DFT results

Within LAK, monoclinic NaMg4GaP4 (C2/m) is found to have a net moment of 0.00 μB/atom. Within r²SCAN, from the Fermi surface, infinite-layer CaCuO2 is found to have a mean plasma frequency of 4.33 eV. Within DFT-r2SCAN, TaW2Al8 (C2/m) is found to have a density of 7.61 g/cm³, an energy above competing phases of 28 meV/atom, a cohesive energy of 5.02 eV/atom and a states at Fermi level of 0.42 per eV per atom. stibioclaudetite (SbAsO3) (P2_1/c) was studied in r²SCAN+rVV10, where its volume equals 15.9 Å³/atom. Measurements on it find a volume of 16.33 Å³/atom (diffraction). Within r²SCAN+rVV10, monoclinic Zr5Os (C2/m) is found to have a volume of 21.0 Å³/atom. Within DFT-r2SCAN, Mg2Ir (I4/mmm) is found to have a volume of 16.5 Å³/atom. Within DFT-r2SCAN, PbBO2F (P21) is found to have an electronic permittivity of 3.26, a lowest optical vibration at Γ of 37 cm⁻¹, a highest vibration at Γ, with the longitudinal shift of 1563 cm⁻¹ and a mean frequency of the polar vibrations of 68 cm⁻¹. rhombohedral Ca3CuZr2N4 (R3m) was studied in r²SCAN+rVV10, where its share of sunlight that a flat surface absorbs equals 62 %, its plasmonic quality −ε1/ε2 at 633 nm equals 0.00 and its reflectance at 633 nm equals 17 %. trigonal PdTiS2 (P3m1) was studied in DFT-HSE06, where its calculated band gap equals 0.42 eV. Within Boltzmann equation in PET-MAD, on a structure that the potential relaxed and DFT didn't, tetragonal BiGaO4 (I4_1md) (temperature: 300) is found to have a share of the lattice thermal conductivity that is tunnelling between modes at 300 K by the Boltzmann equation in a learned potential of 4 %, a share of the heat-carrying phonons' scattering that is by four-phonon collisions at 300 K by the Boltzmann equation in a learned potential of 5 % and a free path beyond which half of the heat is carried at 300 K by the Boltzmann equation in a learned potential of 33.5 nm. Within r²SCAN+D4, triclinic ZrNbO2Cl4 (P-1) is found to have an energy of formation of -2.39 eV/atom. Within a fit to the RPA's screening (on r²SCAN's bands), beta-BaP2O6 is found to have an inverse range of the screening of 1.39 Å⁻¹.